Q: What does DFT-PBEsol give for CdHgS2 (cadmium mercury sulfide) in P-4m2, no. 115?
A: The highest Γ-point phonon frequency of the simulation cell is 282.7 1/cm and the E_mix (ref. CdS and HgS, both F-43m) is 3.683 meV/atom.

Task: estimate the B3LYP result for ScAgSe2 in R3m.
Answer: theoretical bandgap 2.17 eV

Q: What does DSH give for RbSi in P-62m?
A: The theoretical minimum direct band gap is 2.636 eV.

Q: What does hybrid DFT (HSE06) give for YRhNi2 intermetallic in C2/m, no. 12 (remark: doubtful: it relaxed to a cell whose proportions differ from the given one's by over 8%)?
A: The volume per atom is 15.5 Å^3/atom.

Task: estimate the DFT-PBEsol result for LiPtGa2 in Fm-3m.
Answer: theoretical bandgap 0.00 eV

Q: What does DFT-PBEsol give for Ru3Rh2Al5 intermetallic in P2/m, no. 10?
A: The room-temperature resistivity is 8.9 uOhm cm.

Task: estimate the DFT (LDA) result for Cd4Hg2S3TeSe2 in Cm, no. 8 (remark: doubtful: it includes the strain energy of another functional's geometry).
Answer: E_mix (ref. Cd4Hg2S3Te3 and Cd4Hg2S3Se3, both Cm) 8.168 meV/atom

Q: What does hybrid DFT (HSE06) give for Sc2Mn3Ir intermetallic in R-3m, no. 166 (remark: doubtful: it relaxed to a cell whose proportions differ from the given one's by over 8%)?
A: The N(E) within ~0.2 eV of EF is 0.722 states/eV per atom, the DOS spin polarization near EF is -40.83 %, the elastic tensor component C11 is 53.25 GPa, the elastic tensor component C12 is 90.04 GPa, the elastic tensor component C13 is 77.13 GPa and the elastic tensor component C33 is 94.55 GPa.

Task: estimate the PBEsol+SOC result for Y2ZnIn in P4/mmm (remark: doubtful: it includes the strain energy of another functional's geometry).
Answer: formation enthalpy -0.47 eV per atom

Q: What does DFT (r2SCAN) give for Zn4S2SeTe in I-4, no. 82?
A: The frequency of the lowest Γ-point optical mode (negative values denote imaginary frequencies) is 74.12 1/cm, the direction-averaged lattice contribution to the thermal conductivity at room temperature is 14.19 W/m-K, the lattice thermal conductivity perpendicular to the c axis at room temperature is 14.05 W/m-K, the c-axis phonon thermal conductivity κph at room temperature is 14.46 W/m-K and the orientation-averaged phonon thermal conductivity at room temperature for isotopically pure material is 15.08 W/m-K.

Q: What does r²SCAN+SOC give for Au7Ga intermetallic in Fm-3m, no. 225?
A: The formation enthalpy is -0.02 eV per atom.

Q: What does DFT-PBEsol give for Ca2Ge2Te3Se in Pm?
A: The theoretical bandgap is 1.43 eV.

Task: estimate the hybrid DFT (HSE06) result for Mg2PbO4 (magnesium lead oxide) in Fd-3m, no. 227.
Answer: bulk modulus B 144 GPa

Q: What does rVV10 give for ZrPt2SSe5 in P3m1 (+1.5% uniaxial strain along [0001]) (remark: without LO-TO splitting)?
A: The highest-frequency Γ mode without LO–TO splitting is 291 1/cm.

Task: estimate the DFT-PBEsol result for LuTaGe4 (lutetium tantalum germanide) in Amm2, no. 38 (remark: doubtful: it relaxed to a cell whose proportions differ from the given one's by over 8%; without LO-TO splitting).
Answer: highest-frequency Γ mode without LO–TO splitting 238 1/cm

Task: estimate the MACE-MPA-0 (machine-learned potential) result for YAg in P63/mmc.
Answer: volume per atom 27.6 Å^3/atom
Measurements on YAg (Pm-3m) find a volume of 23.52 Å³/atom (diffraction).

Q: What does MACE-MPA-0+D3(BJ) (machine-learned potential) give for Ga3AlAs2Sb2 in Pmm2 (-0.8% biaxial strain in the (100) plane)?
A: The frequency of the lowest Γ-point optical mode (negative values denote imaginary frequencies) is 53.15 1/cm.

Task: estimate the DFT-PBEsol result for RbCaSbI6 in P312, no. 149 ((0001) biaxial strain, ε = +1.5%).
Answer: frequency of the lowest Γ-point optical mode (negative values denote imaginary frequencies) 11.30 1/cm

Q: What does GFN1-xTB (tight binding) give for wurtzite indium(III) phosphide ([1-100] axis strained uniaxially by +1%)?
A: The E_strained − E_unstrained is 0.600 meV/atom and the uniaxial stress σ (positive in tension) is 0.728 GPa.

Q: What does LAK give for Pb3Si5 (lead silicide) in Cm, no. 8?
A: The volume per atom is 28.3 Å^3/atom.

Q: What does OFR2 give for RuCu3Al4 intermetallic in P4/mmm, no. 123?
A: The N(E) within ~0.2 eV of EF is 0.253 states/eV per atom.

Q: What does vdW-DF-C09 give for AsSeCl in P3m1, no. 156 (+3% biaxial strain in (0001), no Poisson relaxation)?
A: The theoretical bandgap is 0.97 eV.

Task: estimate the hybrid DFT (HSE06) result for BaCa2I2Br4 in C2 (remark: doubtful: it includes the strain energy of another functional's geometry).
Answer: E_mix (ref. BaCa2Br6 and BaCa2I6, both P-31m) 1.342 meV/atom

Task: estimate the DFT-PBEsol result for BaSrLi4 intermetallic in Immm, no. 71.
Answer: volume per atom 34.4 Å^3/atom

Task: estimate the PET-OMat-S (machine-learned potential) result for MgMnPt2 intermetallic in Pmmm, no. 47 ([110] axis strained uniaxially by +2.25%).
Answer: highest Γ-point phonon frequency of the simulation cell 295.0 1/cm, E_strained − E_unstrained 3.395 meV/atom and uniaxial stress σ (positive in tension) 2.948 GPa

Q: What does DFT (r2SCAN) give for Rb3ClBr2 in P-3m1, no. 164?
A: The frequency of the lowest Γ-point optical mode (negative values denote imaginary frequencies) is 48.55 1/cm.

Task: estimate the hybrid DFT (HSE06) result for La2Ag intermetallic in I4/mmm, no. 139 (remark: doubtful: it includes the strain energy of another functional's geometry).
Answer: formation enthalpy -0.14 eV per atom

Q: What does DFT-PBEsol give for GaAl5PAs5 in P3m1, no. 156 ((0001) biaxial strain, ε = -1.2%)?
A: The volume per atom is 22.0 Å^3/atom.

Q: What does DFT-PBEsol give for MnCuPt8 in P4/m (remark: not the ground state)?
A: The formation enthalpy is -0.13 eV per atom.

Task: estimate the rev-vdW-DF2 result for ScZrRuAu in P4mm.
Answer: N(E) within ~0.2 eV of EF 0.785 states/eV per atom

Q: What does OFR2 give for Mn3Mo intermetallic in Immm, no. 71?
A: The formation enthalpy is 0.12 eV per atom.

Task: estimate the DFT-PBEsol result for AlPSe4 in I-4, no. 82 (remark: without LO-TO splitting).
Answer: highest-frequency Γ mode without LO–TO splitting 421 1/cm